Computed values

YFeN2 (space group #12) by DFT-r2SCAN → average volume per atom 12.1 Å³ per atom
La5Cu4AgAl15 (space group #107), no spin by DFT-r2SCAN → average volume per atom 19.9 Å³ per atom
ScZr3N5 (space group #2) by DFT-r2SCAN → average volume per atom 13.2 Å³ per atom
Ag2InSbO6 (space group #73) by r2SCAN+rVV10 → average volume per atom 13.0 Å³ per atom
Ti5Ge3 (space group #193) by DFT-r2SCAN → average volume per atom 16.0 Å³ per atom [experimental value: volume 16.06 Å³/atom (diffraction)]
Fe6InRh5O18 (space group #143) by r2SCAN+U → average volume per atom 10.6 Å³ per atom
FePdTeO6 (space group P312) by r2SCAN+U → average volume per atom 11.3 Å³ per atom
GaTiAsO6 (space group #14) by r2SCAN+rVV10 → average volume per atom 9.7 Å³ per atom
CsSeO2F (space group Pnma) by DFT-r2SCAN → average volume per atom 20.4 Å³ per atom
hexagonal dicobalt germanide (space group #194) by DFT-r2SCAN → average volume per atom 11.5 Å³ per atom
BaInAlSi (space group #139) by DFT-r2SCAN → average volume per atom 30.3 Å³ per atom
ScHf3N5 (space group #8), no spin by DFT-r2SCAN → average volume per atom 12.8 Å³ per atom